Co₂Ir₇Ag₂Cu in Pm by SevenNet-l3i5 (machine-learned potential) => Hill-averaged shear modulus GH 53.36 GPa, Young's modulus E in the Hill approximation 146.2 GPa, highest Γ-point phonon frequency of the simulation cell 299.3 cm-1
Ti₃NbN₄ in Cmmm by PET-OMAD-S (machine-learned potential) => Hill-averaged shear modulus GH 148.2 GPa, Young's modulus E in the Hill approximation 375.0 GPa, ν_VRH 0.266
AgCu6 in C2/m by EAM (force field) => Hill-averaged shear modulus GH 41.57 GPa, Young's modulus E in the Hill approximation 113.6 GPa, ν_VRH 0.366, longitudinal wave speed cL in a polycrystal 4.637 km/s, vt (polycrystal) 2.132 km/s, Debye temperature (elastic) 306.6 K
Sb4SeTe5 in C2/m by LDA => Hill-averaged shear modulus GH 26.71 GPa, Young's modulus E in the Hill approximation 66.55 GPa, ν_VRH 0.246, longitudinal wave speed cL in a polycrystal 3.450 km/s, vt (polycrystal) 2.003 km/s, Debye temperature (elastic) 212.9 K
chalcopyrite cadmium tin diphosphide in I4̄2d by PET-MAD-S 1.6 (machine-learned potential) => Hill-averaged shear modulus GH 26.07 GPa, Young's modulus E in the Hill approximation 68.48 GPa, stiffness matrix element C11 82.87 GPa, stiffness matrix element C12 50.87 GPa, stiffness matrix element C13 50.90 GPa, stiffness matrix element C33 80.37 GPa
TiNb₂Co₄Al₅ in Pm by SevenNet-0 (machine-learned potential) => Hill-averaged shear modulus GH 46.00 GPa, Young's modulus E in the Hill approximation 125.3 GPa, highest Γ-point phonon frequency of the simulation cell 363.8 cm-1, ΔH_mix relative to Ti₃Co₄Al₅ (Pm) and Nb₃Co₄Al₅ (Pm) 2.527 meV/atom
GaAl5AsP5 in Pmm2 by PET-OMat-S (machine-learned potential) => Hill-averaged shear modulus GH 45.97 GPa, Young's modulus E in the Hill approximation 115.4 GPa, highest Γ-point phonon frequency of the simulation cell 445.9 cm-1, ΔH_mix relative to GaAl₅As₆ (Pmm2) and GaAl₅P₆ (Pmm2) 4.432 meV/atom, ν_VRH 0.255, Vickers hardness (empirical model) 6.942 GPa
Ga2TeSe in P-3m1 by PET-OMAD-S+D3(BJ) (machine-learned potential) => Hill-averaged shear modulus GH 21.88 GPa, Young's modulus E in the Hill approximation 54.68 GPa, stiffness matrix element C11 86.48 GPa, stiffness matrix element C12 25.44 GPa, stiffness matrix element C13 14.89 GPa, stiffness matrix element C33 54.74 GPa
ordered Cd₀.₂₅Zn₀.₇₅S₀.₇₅Te₀.₁₂₅Se₀.₁₂₅ in Pm by PET-OMat-S (machine-learned potential) => Hill-averaged shear modulus GH 24.65 GPa, Young's modulus E in the Hill approximation 64.67 GPa, highest Γ-point phonon frequency of the simulation cell 318.3 cm-1, ΔH_mix relative to CdZn₃S₃Se (R3m) and CdZn₃S₃Te (R3m) 1.216 meV/atom, ν_VRH 0.311, longitudinal wave speed cL in a polycrystal 4.452 km/s
PtPdSi₂ in Pmc2₁ by MACE-MPA-0 (machine-learned potential) => Hill-averaged shear modulus GH 62.73 GPa, Young's modulus E in the Hill approximation 167.2 GPa
elemental silicon by WC => Hill-averaged shear modulus GH 59.72 GPa, Young's modulus E in the Hill approximation 146.9 GPa, stiffness matrix element C11 151.0 GPa, stiffness matrix element C12 60.58 GPa, stiffness matrix element C44 71.94 GPa, ν_VRH 0.230; vs experiment: shear modulus 66.2 GPa, Young's modulus 160 GPa (300 K, nominal value), C11 165.6 GPa (298 K), C12 63.9 GPa (cubic, single crystal, 298 K), C44 79.6 GPa (cubic, single crystal, 298 K), Poisson's ratio 0.22 (diamond, single crystal)
ZrPtS₂Se₂ in Pm by PET-MAD-S 1.6+D3(BJ) (machine-learned potential) => Hill-averaged shear modulus GH 21.08 GPa, Young's modulus E in the Hill approximation 52.83 GPa, ν_VRH 0.253